Simulation summary

BaSnO3 (barium stannate) (space group Imma), initial structure: Imma
functional: PBE
remark: doubtful: it includes the strain energy of another functional's geometry
formation energy: -2.19 eV per atom

InMo3Te3 (space group P6_3/m), -1.5% biaxial strain parallel to (0001)
functional: PET-OMAD-S (machine-learned potential)
volume: 24.1 Å³ per atom

CoScSi (space group Pnma), -2.25% [100] uniaxial strain
functional: PBEsol
remark: doubtful: the average over energy may be far from the value at the Fermi level itself, and can even change the other way
density of states within about 0.4 eV of the Fermi level: 0.543 states/eV per atom

IrCoNiSi6 (space group I4mm), +1.5% biaxial strain in the (001) plane
functional: PBE
volume: 14.1 Å³ per atom

GeSiO4 (space group Cmmm), +2% uniaxial strain along [010]
functional: GW (G0W0@LDA)
theoretical band gap: 5.27 eV

GeC (germanium carbide), two-dimensional (2D) nanosheet, ε = +1.6% along the shortest lattice translation, zero transverse strain
functional: HSEsol
electron affinity: 2.59 eV

TiZrHfN3 (space group Imm2), -0.75% biaxial strain parallel to (001)
functional: PBEsol
theoretical band gap: 0.00 eV

AlTa2CN2 (space group Pm)
functional: r2SCAN
mean distance from the Al site to its 6 nearest neighbours: 2.151 Å

CoCuGe2 (space group Pmn21), +0.5% biaxial strain in the (100) plane
functional: r2SCAN
theoretical band gap: 0.00 eV

SnMoS2Se2 (space group P3m1)
functional: rev-vdW-DF2
formation energy: -0.41 eV per atom

Pd2Co3 (space group I4/mmm), nonmagnetic calculation
functional: LDA
density of states within about 0.4 eV of the Fermi level: 2.315 states/eV per atom

PbFCl-type SrFCl, -1.2% biaxial strain parallel to (001)
functional: PBEsol
volume: 19.1 Å³ per atom
measured: unstrained SrFCl (P4/nmm): volume 19.74 Å³/atom (diffraction)

Tl2Sr2NP (space group Pmmm), at 0.5 GPa
functional: r2SCAN
lattice constant a: 4.531 Å
lattice constant b: 4.968 Å
lattice constant c: 7.385 Å
density: 6.283 g/cm³
mean distance to the nearest neighbour: 2.581 Å
shortest distance from Sr to its first shell of neighbours: 2.995 Å

KNO3 (space group R3m), +1% uniaxial strain along [1-100]
functional: GLLB-SC
theoretical smallest direct gap: 5.509 eV

Rb6AuCuO2 (space group P-6m2)
functional: MACE-MPA-0 (machine-learned potential)
volume: 36.2 Å³ per atom

InGaTe2 (space group P4/mmm)
functional: PBE
lattice constant a: 4.327 Å
lattice constant c: 6.132 Å
density: 6.361 g/cm³
mean distance to the nearest neighbour: 3.060 Å

B2NP (space group Amm2)
functional: optB88-vdW
mean electron effective mass: 0.48 electron masses

Li2TaNbO6 (space group R-3)
functional: vdW-DF
remark: without LO-TO splitting
highest zone-center phonon frequency: 851 cm⁻¹

BaSrTi2O6 (BST50) (space group Pm)
functional: PBEsol
volume: 12.3 Å³ per atom

Al4Ag3Ti7 (space group P4mm)
functional: EAM (force field)
volume: 17.5 Å³ per atom

MoWO6 (space group P2_1/m), under biaxial strain of +2% in the (001) plane, other dimensions fixed
functional: rev-vdW-DF2
energy relative to the unstrained cell: 8.938 meV/atom
mean in-plane stress, positive in tension: 5.688 GPa

Ba2SrTi3O9 (space group Pm), +1.6% biaxial strain in the (001) plane
functional: PBE
theoretical smallest direct gap: 2.530 eV

ScGaN2 (space group Fd-3m)
functional: PBE
remark: doubtful: it includes the strain energy of another functional's geometry
energy relative to the R-3m order: 5.636 meV/atom

Si4CGe3 (space group Amm2), +0.8% [010] uniaxial strain
functional: PBE+D3(BJ)
volume: 18.4 Å³ per atom